Simulation summary

With HSE06, we obtain for BiHg2BeF7 (Pc) (remark: without LO-TO splitting) a highest optical phonon frequency at Γ of 932 1/cm.

Calculations on YPtSb (F-43m) with HSE06 yield a calculated band gap of 0.79 eV. In experiments on YPtSb (F-43m), the band gap is 0.16 eV (high-temperature resistivity).

With GGA-PBEsol, we obtain for GaCuPdRh (F-43m, no. 216) a resistivity of a square wire of width 8 nm at room temperature of 29.3 μΩ·cm.

With GGA-PBEsol, we obtain for ordered K$_{0.5}$Li$_{1.5}$Se (C2/m, no. 12) a static ε$_{r}$ of 12.2.

With GGA-PBE, we obtain for LuZn3Sn (I4mm) a crystal density of 8.21 g/cc, an energy above the lowest-energy combination of other phases of 73 meV atom⁻¹, a crystal binding energy relative to isolated atoms of 2.37 eV atom⁻¹ and a N(E$_{F}$) of 0.19 per eV per atom.

Calculations on Sb$_{4}$Te$_{3}$ (R-3m, no. 166) with rev-vdW-DF2 yield a crystal density of 6.38 g/cc, an energy above the lowest-energy combination of other phases of 3 meV atom⁻¹ and a N(E$_{F}$) of 0.03 per eV per atom.

With r²SCAN, we obtain for BiF3 (P63/mmc) a magnetic moment of 0.00 μB/atom.

Calculations on Pt2P3S (P-1) with r2SCAN, of the electrons alone yield an index of refraction of 3.744 and a birefringence of 0.259.

Calculations on UB2 (P6/mmm) with r²SCAN (remark: the magnetic order is undecided) yield a magnetic moment of 0.40 μB/atom.

With r²SCAN, we obtain for BiBa$_{3}$O (Pm-3m, no. 221) a calculated band gap of 0.00 eV.

With r²SCAN, we obtain for HgRbF$_{3}$ (P2$_{1}$, no. 4) a formation energy from the elements of -2.09 eV atom⁻¹.

Calculations on Ar$_{2}$Hg (P-3m1, no. 164) with r2SCAN+D4 yield an electron density-of-states effective mass of 1.94 m0, a closest approach in energy of the next band to the lowest conduction band in the vicinity of the CBM of 3.30 eV, an electron effective mass in the lightest direction of 0.17 m0, an interband spacing to the next-higher band at the electron band edge of 3.53 eV, a hole density-of-states effective mass of 2.46 m0 and a smallest vertical energy distance from the hole band to the next band near the VB edge of 3.00 eV.